Calculated properties

r2SCAN+rVV10 run on AgZnGaTe3 (space group Cm) finished: bulk modulus B = 50 GPa
r2SCAN+rVV10 run on MgTa2N4 (space group Cmcm) finished: bulk modulus B = 224 GPa
DFT (r2SCAN) run on Hf2CS MAX phase finished: bulk modulus B = 184 GPa
DFT (PBEsol) run on Ti4RuHg (space group P4/mmm) finished: bulk modulus B = 146 GPa
DFT (r2SCAN) run on SrPd4P3 (space group P4/mmm) finished: bulk modulus B = 128 GPa
DFT (r2SCAN) run on Pd13Si2 (space group P-1) finished: bulk modulus B = 162 GPa
r2SCAN+rVV10 run on Hf5Ga3 (space group P63/mcm) finished: bulk modulus B = 131 GPa
DFT (r2SCAN) run on Nd2Tc2O7 (space group Fd-3m) finished: bulk modulus B = 197 GPa
DFT (r2SCAN) run on Q-phase NaNbO3 finished: bulk modulus B = 98 GPa; vs experimental value: NaNbO3 (Pbcm): bulk modulus 157.5 GPa (298 K)
DFT (r2SCAN) run on MgZrN2 (space group P63/mmc) finished: bulk modulus B = 186 GPa
DFT (PBEsol) run on rock-salt ThGe finished: bulk modulus B = 94 GPa
DFT (r2SCAN) run on double perovskite Sr2CdWO6 (space group P21/c) finished: bulk modulus B = 137 GPa
DFT (r2SCAN) run on CuZn2GaTe4 (space group I-42m) finished: bulk modulus B = 52 GPa
DFT (r2SCAN) run on In8As7N (space group F-43m) finished: bulk modulus B = 62 GPa
DFT (r2SCAN) run on CaHfTeO6 (space group P312) finished: bulk modulus B = 105 GPa
DFT (r2SCAN) run on RhPt2 (space group Immm) finished: bulk modulus B = 247 GPa
DFT (r2SCAN) run on trirutile Bi2MgO6 finished: bulk modulus B = 142 GPa
DFT (r2SCAN) run on GaVO4 (space group I-4) finished: bulk modulus B = 9 GPa
DFT (r2SCAN) run on HoNiHg (space group Cmcm) finished: bulk modulus B = 86 GPa
DFT (PBEsol) run on ZrAl2Ge (space group I4/mmm) finished: bulk modulus B = 114 GPa
r2SCAN+U run on orthorhombic LaCrO3 finished: bulk modulus B = 185 GPa; vs experimental value: bulk modulus 188 GPa (high-pressure neutron powder diffraction at room temperature)
DFT (r2SCAN) run on TaMoB (space group Cmcm) finished: bulk modulus B = 288 GPa
DFT (r2SCAN) run on Mn2SbTe (space group P-6m2) finished: bulk modulus B = 55 GPa
r2SCAN+rVV10 run on Hg2CdTe2S (space group Imm2) finished: bulk modulus B = 48 GPa